Simulation summary

GeTi2SiSb2 [P-4m2] was studied in r²SCAN, where its E_form equals -0.46 eV per atom.

Within HSE06+D3, Ga2PbBr6 [R3] (ε_biax = -4.5% in the (0001) plane) is found to have a lattice parameter along the a axis of 6.682 Å, a c lattice constant of 23.12 Å, a ρ of 4.603 g/cm³, a mean nearest-neighbour distance of 2.459 Å, a shortest Pb nearest-neighbour distance of 3.059 Å and a longest Pb–X distance (X = first-shell neighbor) of 3.060 Å.

Within r²SCAN, ramsdellite-type TiO2 is found to have a wavenumber of the lowest-lying optical phonon at the Brillouin zone centre (negative if imaginary) of 57.82 cm^-1.

In experiments on YPdSb (F-43m), the thermal conductivity is 2.4 W/(m K) (300 K, lattice part). Within PBEsol, half-Heusler YPdSb is found to have a wavenumber of the lowest-lying optical phonon at the Brillouin zone centre (negative if imaginary) of 149.6 cm^-1, a mean phonon thermal conductivity κph at a temperature of 300 K of 8.276 W m⁻¹ K⁻¹ and a mean κ_lat of the monoisotopic crystal at room temperature of 8.480 W m⁻¹ K⁻¹.

BaZn2Ni [R3m] was studied in PET-OMat-S (machine-learned potential), where its E_form equals -0.20 eV per atom.

BaYAu2 [P4/mmm] was studied in PBEsol, where its wavenumber of the lowest-lying optical phonon at the Brillouin zone centre (negative if imaginary) equals 54.14 cm^-1, its phonon-induced electrical resistivity parallel to the basal plane at room temperature equals 30.16 μΩ-cm, its phonon resistivity ρph parallel to c at room temperature equals 27.98 μΩ-cm, its dimensionless electron–phonon coupling λel-ph equals 0.522 and its electron mean free path at room temperature equals 4.592 nm.

ScPtSn [F-43m] was studied in HSE06, where its calculated bandgap energy equals 0.00 eV.

PdFeOTe [P4/nmm] (-1% uniaxial strain along [110]) was studied in optB88-vdW+U, where its electronic density of states near the Fermi level (within about 0.2 eV) equals 0.426 states/eV per atom, its spin polarization around the Fermi energy equals -0.93 % and its largest local magnetic moment (spin contribution) equals 3.842 μ_B.

Bi3SbSi2O10 [P1] was studied in MACE-MPA-0+D3(BJ) (machine-learned potential) (remark: doubtful: the cell is unstable against strain in DFT), where its G_Hill equals 47.09 GPa, its polycrystalline Young's modulus (Hill) equals 116.2 GPa, its Poisson's ratio (Voigt–Reuss–Hill average) equals 0.234, its longitudinal sound velocity vl (polycrystalline) equals 4.349 km/s, its transverse wave speed cT in a polycrystalline solid equals 2.563 km/s and its Debye temperature from elastic wave velocities equals 351.1 K.

Within r²SCAN, Li3Tl2Br5 [C2/m] is found to have a conduction-band effective mass of 0.63 m0.

K2NaBr3 [Immm] was studied in PET-OMat-S (machine-learned potential), where its volume equals 34.3 Å³/atom.

Within r²SCAN, Bi2OSe2 [Cmc21] is found to have a calculated bandgap energy of 1.34 eV.